{"formula": "Sb₆STe₈", "case": "free-standing 2D crystal", "xc": "HSEsol", "theoretical widest band gap in the vicinity of the Fermi level [eV]": 1.050, "theoretical occupied-unoccupied gap [eV]": 1.050}
{"formula": "BaIn2Te4", "sg": "Cccm", "case": "I substituting for Te (site 1 of 2), 1 in 16", "xc": "r2SCAN+D3(BJ)-ATM", "theoretical widest band gap in the vicinity of the Fermi level [eV]": 1.172, "theoretical occupied-unoccupied gap [eV]": 0.000}
{"formula": "spinel TiS₂", "case": "Y_Ti, 1 out of 16", "measured": "undoped TiS2 (1T, P-3m1): band gap 0.17 eV", "xc": "HSE06", "theoretical widest band gap in the vicinity of the Fermi level [eV]": 0.356, "theoretical occupied-unoccupied gap [eV]": 0.000}
{"formula": "rhombohedral PbGe₂Br₆", "sg": "R-3m", "case": "neutral Pb_Ge, 36-atom host supercell", "xc": "HSE06", "remark": "doubtful: the cells may differ in a second way, such as a distortion that only some of them made, so their differences needn't come from the stated change", "theoretical widest band gap in the vicinity of the Fermi level [eV]": 2.946, "theoretical occupied-unoccupied gap [eV]": 2.946}
{"formula": "spinel ZnGa2O4", "sg": "Fd-3m", "case": "Rh substituting for Zn, 1 in 4", "xc": "HSE06", "theoretical widest band gap in the vicinity of the Fermi level [eV]": 2.741, "theoretical occupied-unoccupied gap [eV]": 2.741, "total spin moment per cell [Bohr magnetons]": 3, "largest local spin magnetic moment μ_spin [Bohr magnetons]": 2.078}
{"formula": "rhombohedral CdB₂GeO₆", "sg": "R-3", "case": "Si_B, 1 out of 8", "xc": "HSE06", "theoretical widest band gap in the vicinity of the Fermi level [eV]": 4.338, "theoretical occupied-unoccupied gap [eV]": 0.000}
{"formula": "tetragonal Al₇P₂As₅", "sg": "I-4m2", "case": "neutral V_Al (site 1 of 4), 70-atom host supercell", "xc": "HSE06", "theoretical widest band gap in the vicinity of the Fermi level [eV]": 0.977, "theoretical occupied-unoccupied gap [eV]": 0.754, "total spin moment per cell [Bohr magnetons]": 3, "largest local spin magnetic moment μ_spin [Bohr magnetons]": 0.332}
{"formula": "triclinic lithium niobium oxide (Li₆Nb₂O₇)", "sg": "P-1", "xc": "vdW-DF3-opt2", "theoretical widest band gap in the vicinity of the Fermi level [eV]": 2.098, "theoretical occupied-unoccupied gap [eV]": 0.110}
{"formula": "trigonal magnesium cadmium zinc oxide (Mg₂CdZn₅O₈)", "sg": "P3m1", "case": "neutral Znᵢ, 48-atom host supercell", "xc": "B3PW91", "remark": "doubtful: the step to a band edge, which was taken from another method's bands, may not hold here", "theoretical widest band gap in the vicinity of the Fermi level [eV]": 1.768, "theoretical occupied-unoccupied gap [eV]": 1.768}
{"formula": "SrSnO3", "sg": "Imma", "measured": "SrSnO3 (Pnma): band gap 4.1 eV", "xc": "HISS", "theoretical widest band gap in the vicinity of the Fermi level [eV]": 4.818, "theoretical occupied-unoccupied gap [eV]": 4.818}
{"formula": "monoclinic indium gallium phosphide (InGa₂P₃)", "sg": "C2", "xc": "TASK", "theoretical widest band gap in the vicinity of the Fermi level [eV]": 2.361, "theoretical occupied-unoccupied gap [eV]": 2.361}
{"formula": "rhombohedral magnesium cadmium zinc telluride (Mg₂CdZnTe₄)", "sg": "R3m", "case": "neutral V_Te (next to 1 Cd and 3 Zn), 32-atom host supercell", "xc": "HSE06", "theoretical widest band gap in the vicinity of the Fermi level [eV]": 1.864, "theoretical occupied-unoccupied gap [eV]": 1.864}
{"formula": "scheelite-type BaWO₄", "xc": "HSE06", "theoretical widest band gap in the vicinity of the Fermi level [eV]": 6.419, "theoretical occupied-unoccupied gap [eV]": 6.419}
{"formula": "orthorhombic silver nickel gallium fluoride (AgNi₂GaF₈)", "sg": "Cmmm", "xc": "r2SCAN50", "theoretical widest band gap in the vicinity of the Fermi level [eV]": 7.020, "theoretical occupied-unoccupied gap [eV]": 7.020, "largest local spin magnetic moment μ_spin [Bohr magnetons]": 1.869}
{"formula": "Sr2CaPbSe4", "sg": "P2/m", "xc": "DD-RSH-CAM", "theoretical widest band gap in the vicinity of the Fermi level [eV]": 3.151, "theoretical occupied-unoccupied gap [eV]": 3.151}
{"formula": "In10Al4SiSb13", "sg": "P1", "xc": "r2SCAN+D3(BJ)", "theoretical widest band gap in the vicinity of the Fermi level [eV]": 0.627, "theoretical occupied-unoccupied gap [eV]": 0.000}
{"formula": "cristobalite-type GeO₂", "sg": "P4₁2₁2", "measured": "GeO2 (rutile, P42/mnm): band gap 4.68 eV (10 K, optical absorption)", "xc": "r²SCAN", "theoretical widest band gap in the vicinity of the Fermi level [eV]": 4.007, "theoretical occupied-unoccupied gap [eV]": 4.007}
{"formula": "Rb3KCu2P2", "sg": "Pm", "xc": "HSE06", "theoretical widest band gap in the vicinity of the Fermi level [eV]": 1.869, "theoretical occupied-unoccupied gap [eV]": 1.869}
{"formula": "triclinic indium gallium phosphide (InGa₆P₇)", "sg": "P1", "case": "neutral V_Ga (site 2 of 3), 28-atom host supercell", "xc": "TASK", "remark": "doubtful: the moment doesn't fit the electron count, so bands are partly filled on this k-mesh", "theoretical widest band gap in the vicinity of the Fermi level [eV]": 1.770, "theoretical occupied-unoccupied gap [eV]": 0.000}
{"formula": "KAuCdSe2", "sg": "P-1", "xc": "PBEsol+D3(BJ)", "theoretical widest band gap in the vicinity of the Fermi level [eV]": 1.607, "theoretical occupied-unoccupied gap [eV]": 1.607}
{"formula": "Cd3Hg3S4Se2", "sg": "P3m1", "case": "As substituting for Se (next to 4 Cd), 1 in 6", "xc": "M06-SX", "theoretical widest band gap in the vicinity of the Fermi level [eV]": 0.533, "theoretical occupied-unoccupied gap [eV]": 0.000}
{"formula": "tetragonal indium aluminum arsenide (InAl₃As₄)", "sg": "P-4m2", "xc": "HSE06", "theoretical widest band gap in the vicinity of the Fermi level [eV]": 1.762, "theoretical occupied-unoccupied gap [eV]": 1.762}
{"formula": "rhombohedral magnesium zinc oxide (Mg₃Zn₅O₈)", "sg": "R3m", "case": "neutral V_Zn (site 2 of 5), 48-atom host supercell", "xc": "r2SCAN0", "theoretical widest band gap in the vicinity of the Fermi level [eV]": 1.699, "theoretical occupied-unoccupied gap [eV]": 1.054, "total spin moment per cell [Bohr magnetons]": 2, "largest local spin magnetic moment μ_spin [Bohr magnetons]": 0.670}
{"formula": "hexagonal gold cobalt oxide (AuCoO₂)", "sg": "P6₃/mmc", "case": "Zn_Co, 1 out of 8", "xc": "RS-DDH", "remark": "doubtful", "theoretical widest band gap in the vicinity of the Fermi level [eV]": 0.685, "total spin moment per cell [Bohr magnetons]": 0.000, "largest local spin magnetic moment μ_spin [Bohr magnetons]": 0.000}
{"formula": "rhombohedral TiSiC₂", "sg": "R3m", "xc": "PBEsol", "theoretical widest band gap in the vicinity of the Fermi level [eV]": 0.990, "theoretical occupied-unoccupied gap [eV]": 0.990}
{"formula": "triclinic Na₁₀Pd₅S₉O", "sg": "P1", "case": "large pair separation", "xc": "HSE12", "theoretical widest band gap in the vicinity of the Fermi level [eV]": 2.492, "theoretical occupied-unoccupied gap [eV]": 2.492}
{"formula": "monoclinic Pb₅S₃Se₂", "sg": "C2/m", "xc": "WC", "theoretical widest band gap in the vicinity of the Fermi level [eV]": 0.224, "theoretical occupied-unoccupied gap [eV]": 0.224}
{"formula": "trigonal potassium palladium fluoride (K₂PdF₆)", "sg": "P-3m1", "case": "Ni_Pd, 1 out of 6", "xc": "DD-RSH-CAM", "theoretical widest band gap in the vicinity of the Fermi level [eV]": 8.289, "theoretical occupied-unoccupied gap [eV]": 8.289}
{"formula": "trigonal calcium zinc oxide (CaZnO₂)", "sg": "P3₁21", "xc": "GW (G0W0@r2SCAN)", "theoretical widest band gap in the vicinity of the Fermi level [eV]": 4.152, "theoretical occupied-unoccupied gap [eV]": 4.152}
{"formula": "stannite-type Cu₂ZnSiS₄", "measured": "Cu2ZnSiS4 (orthorhombic, wurtzite-derived, Pmn21): band gap 3.25 eV", "xc": "r²SCAN", "theoretical widest band gap in the vicinity of the Fermi level [eV]": 1.652, "theoretical occupied-unoccupied gap [eV]": 1.652}
{"formula": "Pb2SnS2Te", "sg": "P-3m1", "case": "neutral Te-on-S antisite, 24-atom cell", "xc": "LAK", "theoretical widest band gap in the vicinity of the Fermi level [eV]": 0.865, "theoretical occupied-unoccupied gap [eV]": 0.865}
{"formula": "cubic chromium cobalt gallium sulfide (Cr₄CoGaS₈)", "sg": "F-43m", "case": "Bi_S (next to 1 Co and 3 Cr), 1 out of 32", "xc": "HSE12s", "remark": "doubtful", "theoretical widest band gap in the vicinity of the Fermi level [eV]": 0.552, "largest local spin magnetic moment μ_spin [Bohr magnetons]": 3.437}